| formula | space group | case | theory | remark | result | experiment |
|---|---|---|---|---|---|---|
| trirutile Ta2ZnO6 | - | biaxial ε∥ = +1.5%, (100) plane | hybrid DFT (HSE06) | - | theoretical band-gap energy 4.35 eV | unstrained Ta2ZnO6 (Pbcn): band gap = 4.36 eV |
| CaF2 | P42/mnm | - | DFT (r2SCAN) | - | average volume per atom 15.8 A^3/atom | CaF2 (Fm-3m): volume = 13.50 Å³/atom (100 K, diffraction) |
| Al4PtRh3 | #47 | - | DFT (r2SCAN) | - | ρ_calc 9.390 g cm⁻³; mean NN distance 2.584 Å; a-axis lattice constant 3.203 Å; length of lattice vector b 4.108 Å; c-axis lattice parameter 8.220 Å; average first-shell bond length around the Rh site 2.734 Å | - |
| NiPt7Ge4 | #12 | - | HSE03 | - | DOS near EF (about ±0.4 eV) 0.276 states/eV per atom | - |
| Sn2Se3Te | P3m1 | - | r2SCAN+rVV10 | - | theoretical band-gap energy 0.00 eV | - |
| Ba2AsTaO6 | #225 | - | MACE-MPA-0 (machine-learned potential) | - | bulk modulus K 140 GPa | - |
| HgCdMgSe3 | #20 | at the lattice parameters of MgCdHgS3 | DFT (r2SCAN) | - | bulk modulus K 58 GPa | - |
| ScBaSiF | #129 | - | DFT-PBEsol | - | bulk modulus K 44 GPa | - |
| Zn4Co3 | #166 | - | r2SCAN+rVV10 | doubtful: the cells may differ in a second way, such as a distortion that only some of them made, so their differences needn't come from the stated change | average volume per atom 12.3 A^3/atom | - |
| MnCoNi4 | Pmmm | - | PBEsol+DMFT | - | largest long-lived d-shell local moment in the paramagnetic state 2.976 Bohr magnetons; max. d-shell μ_inst 3.285 Bohr magnetons | - |
| RuCr2 | #227 | - | MN12-SX | - | theoretical band-gap energy 0.00 eV | - |
| MoTaHf2S8 | #156 | - | r2SCAN-L | - | DOS near EF (about ±0.4 eV) 0.354 states/eV per atom | - |
| Sn3La6S2 | #139 | - | DFT (r2SCAN) | - | E_f -1.24 eV atom⁻¹ | - |
| CrOsCo4Al2 | R-3m | - | PBEsol+DMFT | - | largest long-lived d-shell local moment in the paramagnetic state 2.785 Bohr magnetons; max. d-shell μ_inst 3.211 Bohr magnetons | - |
| Zn2GeO4 | R-3 | -1% uniaxial strain along [0001] | hybrid DFT (HSE06) | - | theoretical band-gap energy 4.05 eV | unstrained Zn2GeO4 (R-3): band gap = 4.9 eV (300 K) |
| Ni5Ba6S15 | #155 | - | DFT-PBEsol | - | average volume per atom 21.6 A^3/atom | - |
| CrRu2Ir6 | C2/m | +0.8% biaxial strain in the (001) plane | DFT (LDA) | - | DOS near EF (about ±0.2 eV) 0.934 states/eV per atom | - |
| MgTiCdGa | Pmmm | -1.5% biaxial strain in the (010) plane, other dimensions held | LAK | - | reflectance R at λ = 589 nm 47.62 %; optical constant n at 589 nm 3.294; optical extinction coefficient at a wavelength of 589 nm 2.592; optical constant n at 193 nm 0.883; optical extinction coefficient at a wavelength of 193 nm 2.635 | - |
| InHg2AgSe4 | #5 | - | PBE0 | - | theoretical band-gap energy 0.99 eV | - |
| CoScSiC | #26 | - | hybrid DFT (HSE06) | - | DOS near EF (about ±0.4 eV) 0.362 states/eV per atom | - |
| ordered Hf0.75Zr0.25O2 | #38 | biaxial ε∥ = +3%, (001) plane | DFT-PBEsol | - | lowest q = 0 optical phonon frequency ν_opt (minus sign if imaginary) -70.31 cm-1; direction-averaged optical dielectric constant 5.331; n∞ (orientational average) 2.309 | - |
| ZnBe3Te3S | #44 | Cm site ordering, fraction of unlike pairs = 42% | DFT (r2SCAN) | - | CBM effective mass 0.29 mₑ | - |
| Ni2Co3 | #123 | - | MEAM (force field) | - | Hill-averaged shear modulus GH 92.85 GPa; polycrystalline Young's modulus (Hill) 241.8 GPa; elastic constant C11 337.9 GPa; elastic constant C12 108.1 GPa; elastic constant C13 163.9 GPa; elastic constant C33 286.6 GPa | - |
| ordered GaTe0.5S0.5 | #123 | under 4 GPa | DFT (r2SCAN) | - | a-axis lattice constant 3.874 Å; c-axis lattice parameter 5.487 Å; ρ_calc 6.031 g cm⁻³; mean NN distance 2.740 Å; min. S–1NN distance 2.740 Å; longest S bond length in the first coordination shell 2.744 Å | - |
| Zn8S5Se2Te | #156 | biaxial ε∥ = +0.75%, (0001) plane | DFT-PBEsol | - | average volume per atom 21.2 A^3/atom | - |
| Zr4Fe7Ge6 | Im-3m | +4.5% biaxial strain in the (001) plane | PET-OMat-S (machine-learned potential) | - | strain energy 39.70 meV atom⁻¹; mean in-plane stress σ∥ (positive = tensile) 9.130 GPa | - |
| Al6CuAgPt2 | #156 | - | DFT (r2SCAN) | - | DOS near EF (about ±0.2 eV) 0.185 states/eV per atom | - |
| α-AlAgO2 | - | uniaxial [11-20] strain of +1.5% | DFT (LDA) | - | theoretical band-gap energy 1.47 eV | unstrained AlAgO2 (3-layer polytype, R-3m): band gap = 3.2 eV (powder, diffuse reflectance) |
| Ni3Co3Mo4 | #156 | - | optPBE-vdW | doubtful: it includes the strain energy of another functional's geometry | E_f 0.23 eV atom⁻¹ | - |
| Bi4As3Se | #6 | - | hybrid DFT (HSE06) | - | lowest q = 0 optical phonon frequency ν_opt (minus sign if imaginary) 32.82 cm-1 | - |
| MoTi | #129 | at the lattice parameters of MoW | hybrid DFT (HSE06) | - | DOS near EF (about ±0.2 eV) 1.029 states/eV per atom; average Fermi velocity 4.223 10⁵ m/s | - |
| Rb3Cl2Br | #164 | - | WC | - | CBM effective mass 0.40 mₑ | - |